Calculated properties

Crystal; Space group; System; Functional; Remark; Formation energy [eV per atom]; measured
SrHfP2O8; P-3m1, No. 164; -; BEEF-vdW; -; -2.90; -
Lu2AsTe; P-6m2, No. 187; -; r2SCAN; -; -1.50; -
Lu4Sb2BiAs; R-3m, No. 166; R-3m configuration, 20% heteroatomic pairs; r2SCAN; -; -1.25; -
La5Pb4; C2/m, No. 12; -; PBEsol; -; -0.60; La5Pb4 (Pnma): formation enthalpy = -622 kJ/mol (give or take 0.022, at 300 K, by direct isoperibol calorimetry)
cubic molybdenum monocarbide; Fm-3m, No. 225; -; MS2; -; 0.22; MoC (phase not stated): formation enthalpy = -2 kcal/mol (298 K)
Mo3S5Se; R3, No. 146; -; rev-vdW-DF2; -; -0.78; -
TiMo2Se2Te4; P3m1, No. 156; -; rVV10; -; -0.43; -
HfZrVS6; P312; -; vdW-DF-C09; -; -1.57; -
Ga3AlPSb3; R3m, No. 160; -; HSE06; doubtful: it includes the strain energy of another functional's geometry; -0.27; -
WPtNi2Ge2; P4mm, No. 99; -; r2SCAN+rVV10; -; -0.09; -
YPt2B2; Fddd; -; SCAN; doubtful: it includes the strain energy of another functional's geometry; -0.80; -
VNbTaO6; P42nm, No. 102; ferromagnetic order; PBEsol; -; -2.65; -